Simulation summary

Compound	Space group	Theory	Remark	Result	experimental value
ordered TiCo$_2$In$_{0.5}$Al$_{0.5}$	P4/mmm	r²SCAN	doubtful	energy of formation -0.35 eV/atom	-
Sn$_5$SiGe$_6$	P3m1	PET-OMAD-S (machine-learned potential)	-	elastic constant C44 22.56 GPa; Poisson's ratio (Hill average) 0.287; Vickers hardness (empirical estimate) 3.907 GPa; longitudinal speed of sound in a polycrystal 4.021 km/s; transverse speed of sound in a polycrystal 2.196 km/s; elastic Debye temperature 242.2 K	-
palladium	Fm-3m	r²SCAN	-	volume 15.0 Å³/atom	volume = 14.71 Å³/atom (diffraction)
Y$_3$Pt$_2$Ag$_3$	P-62m	BEEF-vdW	-	density of states within about 0.2 eV of the Fermi level 0.725 states/eV per atom	-